With PBEsol+SOC, we obtain for LuIn3 (Pm-3m) (remark: doubtful) a mean Fermi velocity ⟨v_F⟩ of 7.071 10⁵ m/s. With DFT (PBE), we obtain for Hf5CN4 (I4/mmm) a near-Fermi-level density of states (DOS, window half-width ≈ 0.2 eV) of 0.289 states/eV per atom. Measurements on SrSb2O6 (P-31m) find a = 5.272, c = 5.366 Å (294 K, diffraction). Calculations on PbSb2O6-type SrSb2O6 (P-31m) with DFT (PBEsol) yield an a-axis length of 5.304 Å, a lattice parameter c of 5.378 Å, a mass density of 5.412 g/cm^3, a mean nearest-neighbour distance of 2.066 Å, a shortest O–X distance (X in the first shell) of 2.007 Å and a d_max from O to its first coordination shell of 2.007 Å. With DFT (PBEsol), we obtain for HfSi5C3Ge3 (P3m1) a heat of formation of 0.05 eV per atom. In the lab, ScAuSn (F-43m) shows a volume of 22.04 Å³/atom (diffraction). Calculations on half-Heusler ScAuSn with WC yield an average volume per atom of 22.1 Å^3/atom. Calculations on Ba2HgTeO6 (Fm-3m) with PET-OMat-S (machine-learned potential) (remark: without LO-TO splitting) yield a highest-frequency Γ mode without LO–TO splitting of 649 cm^-1. With PW91+U, we obtain for a sheet of NiBr2 a net magnetization of 0.67 Bohr magnetons per atom. Calculations on an ultrathin sheet of GeSe (+3% biaxial strain in its plane) with DFT (PBE) yield a VBM depth below vacuum of 4.95 eV.